DFT results

At the r2SCAN level, ordered Sn0.125Si0.375Ge0.5 (Pmm2, no. 25) shows a lattice constant a of 4.015 Å, a lattice constant b of 8.045 Å, a lattice constant c of 5.678 Å, a density of 4.468 g/cm³, a mean distance to the nearest neighbour of 2.426 Å and a shortest distance from Sn to its first shell of neighbours of 2.583 Å.
According to PBE+D3(BJ), BiSb3S2Te4 (Cm) (-0.8% uniaxial strain along [100]) has a lattice constant a of 19.37 Å, a lattice constant b of 4.180 Å, a lattice constant c of 7.240 Å, a density of 6.567 g/cm³, a mean distance to the nearest neighbour of 2.889 Å and a shortest distance from Bi to its first shell of neighbours of 3.022 Å.
According to PBE+U, VCa4O6 (R-3c, no. 167) has a lattice constant a of 9.370 Å and a lattice constant c of 11.15 Å.
At the PBE level, Nb3Ta4C7 (R-3m, no. 166) (+2% (0001) biaxial strain) shows a lattice constant a of 3.231 Å, a lattice constant c of 53.55 Å, a density of 11.18 g/cm³, a mean distance to the nearest neighbour of 2.252 Å, a shortest distance from Nb to its first shell of neighbours of 2.259 Å and a longest distance from Nb to its first shell of neighbours of 2.272 Å.
At the PBE level, ordered Ge1.5Si1.5N4 (Cc, no. 9) shows a lattice constant a of 8.023 Å, a lattice constant b of 14.03 Å, a lattice constant c of 5.827 Å, a density of 4.193 g/cm³, a mean distance to the nearest neighbour of 1.765 Å and a β of the conventional cell of 90.59 °.
According to PBEsol, Zn2CdS2Se (P3m1, no. 156) (+1.2% (0001) biaxial strain) has a lattice constant a of 3.979 Å, a lattice constant c of 9.768 Å, a density of 4.788 g/cm³, a mean distance to the nearest neighbour of 2.396 Å, a shortest distance from S to its first shell of neighbours of 2.325 Å and a longest distance from S to its first shell of neighbours of 2.507 Å.
At the PBEsol level, ordered Cd0.5Zn0.5S (P3m1, no. 156) (at 6 GPa) shows a lattice constant a of 3.825 Å, a lattice constant c of 6.415 Å, a density of 4.941 g/cm³, a mean distance to the nearest neighbour of 2.318 Å and a mean distance from the S site to its 4 nearest neighbours of 2.368 Å.
According to PBEsol, ordered Mg0.5Hg0.25Zn0.25S (P4mm, no. 99) has a lattice constant a of 3.676 Å, a lattice constant c of 10.66 Å, a density of 5.102 g/cm³ and a mean distance to the nearest neighbour of 2.545 Å.
At the PBE level, Si3Ge2Sn (P3m1, no. 156) shows a lattice constant a of 4.061 Å, a lattice constant c of 10.02 Å, a density of 4.039 g/cm³ and a mean distance to the nearest neighbour of 2.453 Å.
According to r2SCAN, OsHfSi (P-62m, no. 189) (uniaxial strain ε = +1.2% along [11-20]) has a lattice constant a of 6.612 Å, a lattice constant c of 3.699 Å, a density of 14.02 g/cm³, a mean distance to the nearest neighbour of 2.567 Å, a shortest distance from Si to its first shell of neighbours of 2.465 Å and a longest distance from Si to its first shell of neighbours of 2.761 Å.
According to PBE+D3(BJ), ordered MoS0.5Se1.5 (P-6m2, no. 187) has a lattice constant a of 3.244 Å, a lattice constant c of 25.13 Å, a density of 6.682 g/cm³, a mean distance to the nearest neighbour of 2.486 Å, a shortest distance from Se to its first shell of neighbours of 2.521 Å and a longest distance from Se to its first shell of neighbours of 2.529 Å.
At the PBE level, In3Ni2Sr (P6/mmm, no. 191) shows a lattice constant a of 10.04 Å and a lattice constant c of 4.367 Å.
According to PBE, HfTi2Nb2N5 (R3m) (-2% uniaxial strain along [0001]) has a lattice constant a of 3.109 Å, a lattice constant c of 37.35 Å, a density of 8.443 g/cm³, a mean distance to the nearest neighbour of 2.177 Å, a shortest distance from Nb to its first shell of neighbours of 2.196 Å and a longest distance from Nb to its first shell of neighbours of 2.217 Å.
At the PBE+U level, PbMn3SO8 (Fdd2, no. 43) shows a lattice constant a of 5.421 Å, a lattice constant b of 10.01 Å and a lattice constant c of 25.62 Å.
According to PBEsol, Co3NiCu3Zn (P-6m2) has a lattice constant a of 4.974 Å, a lattice constant c of 4.141 Å, a density of 9.198 g/cm³, a mean distance to the nearest neighbour of 2.464 Å, a shortest distance from Cu to its first shell of neighbours of 2.454 Å and a longest distance from Cu to its first shell of neighbours of 2.531 Å.
At the PBE+U level, V6NiMn2O18 (P-1, no. 2) shows a lattice constant a of 4.958 Å, a lattice constant b of 7.349 Å and a lattice constant c of 9.179 Å.
According to PBE, PbCdPt (F-43m, no. 216) has a lattice constant a of 6.631 Å, a density of 11.72 g/cm³ and a mean distance to the nearest neighbour of 2.871 Å.
Measurements on SiH (P-3m1) find a = 3.83, c = 5.4 Å (diffraction). According to r2SCAN+rVV10, SiH (P-3m1) has a lattice constant a of 3.864 Å, a lattice constant c of 4.962 Å, a density of 1.506 g/cm³ and a mean distance to the nearest neighbour of 1.490 Å.
At the PBE level, MnGe3S2Se2 (Imm2, no. 44) (+1.5% (001) biaxial strain) shows a lattice constant a of 5.573 Å, a lattice constant b of 5.607 Å, a lattice constant c of 10.92 Å, a density of 4.816 g/cm³, a mean distance to the nearest neighbour of 2.619 Å and a shortest distance from Mn to its first shell of neighbours of 2.504 Å.
According to PBEsol, Al2Ga3InP2As4 (P1, no. 1) has a lattice constant a of 6.927 Å, a lattice constant b of 6.928 Å, a lattice constant c of 6.934 Å, a density of 4.515 g/cm³, a mean distance to the nearest neighbour of 2.409 Å and a shortest distance from As to its first shell of neighbours of 2.434 Å.
Experimentally, MoP (P-6m2) has a = 3.23, c = 3.2 Å (WC type) and a density of 7.34 g/cm³. At the PBE level, MoP (P-6m2, no. 187) shows a lattice constant a of 3.243 Å, a lattice constant c of 3.196 Å, a density of 7.240 g/cm³, a mean distance to the nearest neighbour of 2.462 Å, a shortest distance from Mo to its first shell of neighbours of 2.462 Å and a longest distance from Mo to its first shell of neighbours of 2.462 Å.
Measurements on CuLaS2 (P21/c) find a = 6.619, b = 7.31, c = 6.926 Å (diffraction, on the paper's own axes). Measurements on unstrained CuLaS2 (monoclinic, P21/c) find a density of 5.3 g/cm³ (single crystal, X-ray density). At the PBEsol level, CuLaS2 (P21/c, no. 14) (uniaxial strain ε = +1% along [010]) shows a lattice constant a of 6.472 Å, a lattice constant b of 7.307 Å, a lattice constant c of 6.818 Å, a density of 5.543 g/cm³, a mean distance to the nearest neighbour of 2.449 Å and a shortest distance from La to its first shell of neighbours of 2.850 Å.
According to PBE, Ge3Si (R-3m) (+0.5% biaxial strain in the (0001) plane) has a lattice constant a of 4.037 Å, a lattice constant c of 39.25 Å, a density of 4.424 g/cm³, a mean distance to the nearest neighbour of 2.444 Å, a shortest distance from Si to its first shell of neighbours of 2.365 Å and a longest distance from Si to its first shell of neighbours of 2.458 Å.
At the r2SCAN level, LaTaO4 (P2/c) (+0.5% uniaxial strain along [001]) shows a lattice constant a of 5.313 Å, a lattice constant b of 5.711 Å, a lattice constant c of 5.507 Å, a density of 7.682 g/cm³, a mean distance to the nearest neighbour of 2.004 Å and a shortest distance from Ta to its first shell of neighbours of 1.867 Å.
According to rev-vdW-DF2, GaB5N4As2 (P3m1, no. 156) has a lattice constant a of 2.577 Å, a lattice constant c of 23.88 Å, a density of 3.985 g/cm³, a mean distance to the nearest neighbour of 1.754 Å, a shortest distance from As to its first shell of neighbours of 2.245 Å and a longest distance from As to its first shell of neighbours of 2.577 Å.
At the PBE level, Ga3AlP3As (Cm) shows a lattice constant a of 7.867 Å, a lattice constant b of 7.868 Å, a lattice constant c of 6.812 Å, a density of 3.897 g/cm³, a mean distance to the nearest neighbour of 2.394 Å and a β of the conventional cell of 125.3 °.
When unstrained Pb2Pd (CuAl2 type, I4/mcm) is measured, a = 6.849, c = 5.833 Å (X-ray diffraction). At the r2SCAN level, Pb2Pd (I4/mcm, no. 140) (+0.5% (001) biaxial strain) shows a lattice constant a of 6.979 Å, a lattice constant c of 5.869 Å, a density of 12.10 g/cm³, a mean distance to the nearest neighbour of 2.976 Å, a shortest distance from Pd to its first shell of neighbours of 2.934 Å and a longest distance from Pd to its first shell of neighbours of 2.996 Å.
At the PBEsol level, MgZn2O3 (P3m1) (-1.2% biaxial strain in the (0001) plane) shows a lattice constant a of 3.215 Å, a lattice constant c of 15.71 Å, a density of 4.793 g/cm³, a mean distance to the nearest neighbour of 1.965 Å, a shortest distance from O to its first shell of neighbours of 1.951 Å and a longest distance from O to its first shell of neighbours of 1.979 Å.
At the PBE+D3(BJ) level, Sn2S3Se (P3m1) (+3% biaxial strain in the (11-20) plane) shows a lattice constant a of 3.784 Å, a lattice constant c of 12.15 Å, a density of 4.639 g/cm³, a mean distance to the nearest neighbour of 2.609 Å, a shortest distance from Se to its first shell of neighbours of 2.691 Å and a longest distance from Se to its first shell of neighbours of 2.727 Å.
At the r2SCAN level, SnZrSr2O6 (I4/m, no. 87) (+1.5% (001) biaxial strain) shows a lattice constant a of 5.829 Å, a lattice constant c of 8.206 Å, a density of 5.732 g/cm³, a mean distance to the nearest neighbour of 2.181 Å, a shortest distance from Zr to its first shell of neighbours of 2.065 Å and a longest distance from Zr to its first shell of neighbours of 2.108 Å.
At the PBE level, AuRuMoZr (F-43m, no. 216) (at 2 GPa) shows a lattice constant a of 6.503 Å, a density of 11.72 g/cm³, a mean distance to the nearest neighbour of 2.816 Å and a mean distance from the Zr site to its 8 nearest neighbours of 2.816 Å.
At the PBE level, AlSc6YN8 (C2/m, no. 12) (uniaxial strain ε = +0.8% along [001]) shows a lattice constant a of 10.12 Å, a lattice constant b of 4.558 Å, a lattice constant c of 9.051 Å, a density of 4.426 g/cm³, a mean distance to the nearest neighbour of 2.196 Å and a shortest distance from Sc to its first shell of neighbours of 2.191 Å.